Formula & Symmetry & Case & lab value & Functional & Remark & Result \\
\hline
orthorhombic WGeO4 & Pnna & (001) in-plane biaxial strain of -1% & - & sX-LDA & - & theoretical smallest valence-to-conduction band gap at the same k-point 1.454 eV \\
rock-salt BaS & - & biaxially strained by +2.4% in the (111) plane, cell otherwise fixed & unstrained BaS (NaCl type, Fm-3m): smallest direct gap 3.94 eV (single crystal, 2 K, direct gap at X point) & r2SCAN0 & - & theoretical smallest valence-to-conduction band gap at the same k-point 4.180 eV \\
orthorhombic HfGeO4 & Cmmm & (100) in-plane biaxial strain of -2.4% & - & HSE06 & - & theoretical smallest valence-to-conduction band gap at the same k-point 3.520 eV; median energy of optical transitions 12.39 eV; energy relative to the unstrained structure 23.44 meV atom⁻¹; mean in-plane stress σ∥ (positive = tensile) -14.92 GPa \\
orthorhombic CsLaCdTe3 & Cmcm & uniaxially strained by +1.5% along [100], zero transverse strain & - & HSE06 & - & theoretical smallest valence-to-conduction band gap at the same k-point 2.510 eV; energy relative to the unstrained structure 1.059 meV atom⁻¹; tension-positive uniaxial stress 0.614 GPa \\
InAlB2N4 & I-42m & - & - & PBEsol & - & theoretical smallest valence-to-conduction band gap at the same k-point 2.686 eV \\
monoclinic Ti5S4Se6 & C2/m & at the lattice parameters of Hf5S4Se6 & - & LDA & doubtful: the gap is so narrow that the bands may be crossed or inverted & theoretical smallest valence-to-conduction band gap at the same k-point 0.133 eV \\
NaSnAs & P63mc & - & smallest direct gap 0.76 eV (powder, diffuse reflectance) & r2SCAN0 & - & theoretical smallest valence-to-conduction band gap at the same k-point 1.824 eV \\
cubic CdHg3S4 & P-43m & (110) in-plane biaxial strain of -3% & - & r2SCAN & - & theoretical smallest valence-to-conduction band gap at the same k-point 0.175 eV \\
triclinic AsF4 & P1 & - & - & CAM-B3LYP & - & theoretical smallest valence-to-conduction band gap at the same k-point 10.15 eV \\
tetragonal CaMoS4 & I41/a & - & - & HSE06 & - & theoretical smallest valence-to-conduction band gap at the same k-point 1.394 eV; directional harmonic mean hole mass ⟨1/mh*⟩⁻¹ 1.178 mₑ \\
orthorhombic InAl2N3 & Amm2 & - & - & HSE06 & - & theoretical smallest valence-to-conduction band gap at the same k-point 2.826 eV \\
orthorhombic KInTe & Cmcm & - & - & CAM-B3LYP & - & theoretical smallest valence-to-conduction band gap at the same k-point 2.518 eV \\
orthorhombic Cu2CdSiSe4 & Pmn21 & - & - & M05 & - & theoretical smallest valence-to-conduction band gap at the same k-point 2.594 eV; median energy of optical transitions 7.013 eV \\
orthorhombic KO & Cmce & uniaxial strain ε = -0.75% along [100] & - & LDA & - & theoretical smallest valence-to-conduction band gap at the same k-point 2.638 eV \\
ilmenite-type ZnTiO3 & R-3 & - & band gap 3.1 eV & r2SCANh & - & theoretical smallest valence-to-conduction band gap at the same k-point 4.454 eV \\
orthorhombic CrSi2 & Fddd & - & CrSi2 (P6222): smallest direct gap 0.67 eV (optical absorption) & mBJ & - & theoretical smallest valence-to-conduction band gap at the same k-point 0.527 eV \\
C2H6Cd & P21/c & +6.75% shear strain between [010] and [100] & - & r2SCAN+D3(BJ) & - & theoretical smallest valence-to-conduction band gap at the same k-point 4.170 eV \\
triclinic C8H6N2O2Se4 & P-1 & at the lattice parameters of C8H6N2O2S4 & - & HSE06+D3(BJ) & - & theoretical smallest valence-to-conduction band gap at the same k-point 1.276 eV \\
rhombohedral Rb2K2CdBi2 & R-3m & (10-10) in-plane biaxial strain of +2% & - & B3PW91 & - & theoretical smallest valence-to-conduction band gap at the same k-point 1.281 eV \\
hexagonal CsY2TlTe4 & P-6m2 & - & - & DSH & - & theoretical smallest valence-to-conduction band gap at the same k-point 2.789 eV \\
monoclinic Ag2CdGeSe3Te & Cm & - & - & HSE06 & - & theoretical smallest valence-to-conduction band gap at the same k-point 0.686 eV \\
wurtzite MgTe & - & uniaxial strain ε = -1.5% along [11-20] & unstrained MgTe (β, wurtzite, P63mc): band gap 3.49 eV (direct) & r2SCAN & - & theoretical smallest valence-to-conduction band gap at the same k-point 3.115 eV \\
Rb2CaMn2Te4 & C2/m & on the lattice of Cs2CaMn2Te4 & - & HSE06 & - & theoretical smallest valence-to-conduction band gap at the same k-point 2.721 eV; max. atomic spin moment ms 4.444 Bohr magnetons \\
trigonal Ca2CN2H2 & P-3m1 & - & - & HSE06 & - & theoretical smallest valence-to-conduction band gap at the same k-point 4.964 eV; directional harmonic mean hole mass ⟨1/mh*⟩⁻¹ 1.377 mₑ; polycrystalline shear modulus in the Voigt-Reuss-Hill approximation 23.37 GPa; E_VRH 61.79 GPa; C11 93.83 GPa; C12 29.51 GPa \\
tetragonal YOBr & P4/nmm & - & - & vdW-DF2 & - & theoretical smallest valence-to-conduction band gap at the same k-point 4.186 eV \\
monoclinic In3GaSe3S & Cm & (100) in-plane biaxial strain of +2% & - & r2SCAN+D3(BJ) & - & theoretical smallest valence-to-conduction band gap at the same k-point 0.602 eV \\
monoclinic C6H6Se6 & P21/c & - & - & HSE06+D3(BJ) & - & theoretical smallest valence-to-conduction band gap at the same k-point 2.921 eV; directional harmonic mean hole mass ⟨1/mh*⟩⁻¹ 1.527 mₑ \\
cubic Pb3ZnSe4 & P-43m & - & - & HSEsol & - & theoretical smallest valence-to-conduction band gap at the same k-point 1.518 eV; median energy of optical transitions 4.377 eV \\
orthorhombic C7BrF4N & Pna21 & at 3 GPa & - & revM11 & - & theoretical smallest valence-to-conduction band gap at the same k-point 9.076 eV \\
rhombohedral KPbBr3 & R-3c & - & - & SCAN & - & theoretical smallest valence-to-conduction band gap at the same k-point 2.618 eV \\
orthorhombic K2S3 & Cmc21 & uniaxial strain ε = +0.8% along [100] & - & PBEsol+D3(BJ) & - & theoretical smallest valence-to-conduction band gap at the same k-point 1.294 eV \\
tetragonal B7N4P3 & I-4m2 & uniaxial strain ε = +3% along [100] & - & HSE06 & - & theoretical smallest valence-to-conduction band gap at the same k-point 1.389 eV; energy relative to the unstrained structure 11.72 meV atom⁻¹; tension-positive uniaxial stress 15.44 GPa \\